DFT results

Task: estimate the PET-OMat-S (machine-learned potential) result for Li2NaPb in Fm-3m.
Answer: volume 22 Å³ per atom

Q: What does PBEsol+D3(BJ) give for Cs3Mg3Br7Cl2 in C2/m?
A: The volume is 29 Å³ per atom.

Q: What does PET-OMat-S (machine-learned potential) give for TaAsP in C2/m?
A: The volume is 17 Å³ per atom.

Q: What does SevenNet-l3i5+D3(BJ) (machine-learned potential) give for ordered Cd0.25Hg0.75Te in P-43m?
A: The volume is 35 Å³ per atom.

Task: estimate the optB88-vdW result for PbSiGe2 in P3m1.
Answer: volume 27 Å³ per atom

Task: estimate the r2SCAN meta-GGA result for PtCu2 in P2_1/m.
Answer: volume 13 Å³ per atom

Task: estimate the DFT (PBEsol) result for B1 magnesia.
Answer: volume 9 Å³ per atom
Experimentally, MgO (Fm-3m) has a volume of 9.33 Å³/atom (298 K, diffraction).

Q: What does PET-MAD-S 1.6+D3(BJ) (machine-learned potential) give for lithia (Li2O) in Fm-3m?
A: The volume is 8 Å³ per atom.
In the lab, Li2O (Fm-3m) shows a volume of 8.19 Å³/atom (diffraction).

Task: estimate the PBEsol+D3 result for NaLiH4N2 in Fdd2.
Answer: volume 8 Å³ per atom

Q: What does DFT (PBEsol) give for Fe2HfO4 in Fd-3m?
A: The volume is 11 Å³ per atom.

Q: What does SevenNet-l3i5 (machine-learned potential) give for Y2LuScO6 in R3?
A: The volume is 15 Å³ per atom.

Q: What does PET-OMat-S (machine-learned potential) give for MnNiP in Pnma?
A: The volume is 11 Å³ per atom.

Task: estimate the r2SCAN meta-GGA result for ordered Cs0.75Rb0.25GaS2 in C2.
Answer: volume 31 Å³ per atom

Task: estimate the DFT (PBEsol) result for ordered Ga0.75Al0.25P0.25As0.75 in R3m.
Answer: volume 22 Å³ per atom

Q: What does PBE+D3(BJ) give for germanium(IV) sulfide (GeS2) in P4_2/nmc?
A: The volume is 22 Å³ per atom.
When GeS2 (I-42d) is measured, the volume is 22.88 Å³/atom (diffraction).

Task: estimate the PET-OMat-S (machine-learned potential) result for Ta4WC5 in Immm.
Answer: volume 11 Å³ per atom

Q: What does PET-OMat-S (machine-learned potential) give for CuNiZn2 in P4/mmm?
A: The volume is 12 Å³ per atom.

Q: What does GFN1-xTB (tight binding) give for InGa5P3As3 in Pm?
A: The volume is 23 Å³ per atom.

Q: What does DFT (PBEsol) give for ordered KBr0.75Cl0.25 in Im-3m?
A: The volume is 29 Å³ per atom.

Task: estimate the PET-OMat-S (machine-learned potential) result for LiNiP in P4/nmm.
Answer: volume 13 Å³ per atom

Task: estimate the DFT (PBEsol) result for ordered InSb0.375P0.125As0.5 in R3m.
Answer: volume 30 Å³ per atom

Task: estimate the vdW-DF-cx result for ScInGa2O6 in R3.
Answer: volume 11 Å³ per atom

Q: What does PBE+D3(BJ) give for ordered Zn0.75Cd0.25Se in I-42m?
A: The volume is 22 Å³ per atom.

Q: What does MACE-MPA-0 (machine-learned potential) give for SnTiO4 in Pmn2_1?
A: The volume is 12 Å³ per atom.

Q: What does rev-vdW-DF2 give for Ge2Sb2Se5 in P-3m1?
A: The volume is 25 Å³ per atom.

Q: What does EAM (force field) give for Ag3W in Fm-3m?
A: The volume is 17 Å³ per atom.

Q: What does r2SCAN meta-GGA give for Hf4Zr3IrSi8 in Pm?
A: The volume is 17 Å³ per atom.

Task: estimate the DFT (PBEsol) result for Ti4Ge2Ni3Si3 in C2.
Answer: volume 14 Å³ per atom

Task: estimate the PET-OMAD-S (machine-learned potential) result for Au5Sb in R32.
Answer: volume 18 Å³ per atom

Task: estimate the PET-MAD-S 1.6 (machine-learned potential) result for B2 YRh.
Answer: volume 20 Å³ per atom
Experiment gives it a volume of 19.77 Å³/atom (diffraction).

Task: estimate the EAM (force field) result for Ag3Al4 in R3m (remark: doubtful: it relaxed to a cell whose proportions differ from the given one's by over 8%).
Answer: volume 17 Å³ per atom

Task: estimate the DFT (PBEsol) result for ScAuSi in P-6m2.
Answer: volume 17 Å³ per atom
As measured, ScAuSi (P-6m2) has a volume of 17.42 Å³/atom (diffraction).